Compound  Space group  Case  Method  Remark  Result  expt.
A15 niobium-germanium  -  (111) in-plane biaxial strain of -0.5%  PBEsol  -  calculated band gap 0.00 eV  unstrained Nb3Ge (Pm-3n): band gap = 0 eV (a metal, no gap)
monoclinic Sn10Ca3Sr3  C2, monoclinic  -  r2SCAN+SOC  -  density of states within about 0.4 eV of the Fermi level 0.373 states/eV per atom  -
triclinic C14H30Cl2N4O8  P1, triclinic  at 4 GPa  r2SCAN+D3(BJ)  doubtful: the cell isn't fully relaxed  volume 7.1 Å³ per atom  C14H30Cl2N4O8 (P1) at ambient pressure: volume = 8.63 Å³/atom (293 K, diffraction)
tetragonal RhCo2Fe  I-4m2, tetragonal  -  LDA  -  calculated band gap 0.00 eV  -
trigonal Cs2ReF6 (cesium hexafluororhenate(IV))  P-3m1, trigonal  -  PBEsol  -  volume 18.6 Å³ per atom  -
Hf2Pt2GaBi  P-4m2  -  PBEsol  -  elastic Debye temperature 252.6 K  -
rhombohedral PbSnO3 (lead metastannate)  R-3, rhombohedral  -  rev-vdW-DF2  -  median energy of the optical transitions 5.785 eV; energy relative to the Fd-3m structure -124.7 meV/atom  -
cubic InLa3O  Pm-3m, cubic  constrained to the Gd3InO lattice  PBEsol+SOC  -  density of states within about 0.2 eV of the Fermi level 0.570 states/eV per atom  -